According to TPSS, AlCuNiZr in F-43m (+0.75% biaxial strain in the (001) plane) has an atomic volume of 14.5 Å³/atom. According to PET-MAD-S 1.6 (machine-learned potential), ordered Cs0.5Rb0.5MgSb in P4mm has an atomic volume of 35.2 Å³/atom. According to DFT (r2SCAN), Si5GeSn4 in R3m has an atomic volume of 26.0 Å³/atom. According to OFR2, AlIr in P4/mmm has an atomic volume of 13.4 Å³/atom. As measured, BaGeZn (P63/mmc) has a volume of 27.68 Å³/atom (diffraction). According to OFR2, BaGeZn in P-6m2 has an atomic volume of 26.5 Å³/atom. According to hybrid DFT (HSE06), MnAlSn in Pnma (+0.8% biaxial strain in the (001) plane) has an atomic volume of 15.2 Å³/atom. Experiment gives Al2O3 (C2/m) a volume of 9.37 Å³/atom (diffraction). At the DFT (r2SCAN) level, theta-Al2O3 shows an atomic volume of 9.4 Å³/atom. At the TM level, In3Rh2Sc3 in P-62m shows an atomic volume of 19.4 Å³/atom. At the r²SCAN-L level, Hf2PdSi2 in Immm (at 4.5 GPa) shows an atomic volume of 16.1 Å³/atom. At the DFT (PBEsol) level, Cu2ZnSiS2Se2 in Fmm2 shows an atomic volume of 19.1 Å³/atom. At the PET-MAD-S 1.6 (machine-learned potential) level, ordered In0.75Ga0.25P0.5As0.5 in Amm2 shows an atomic volume of 25.7 Å³/atom. At the DFT (r2SCAN) level, PdCuGa2 in P4/mmm shows an atomic volume of 14.0 Å³/atom.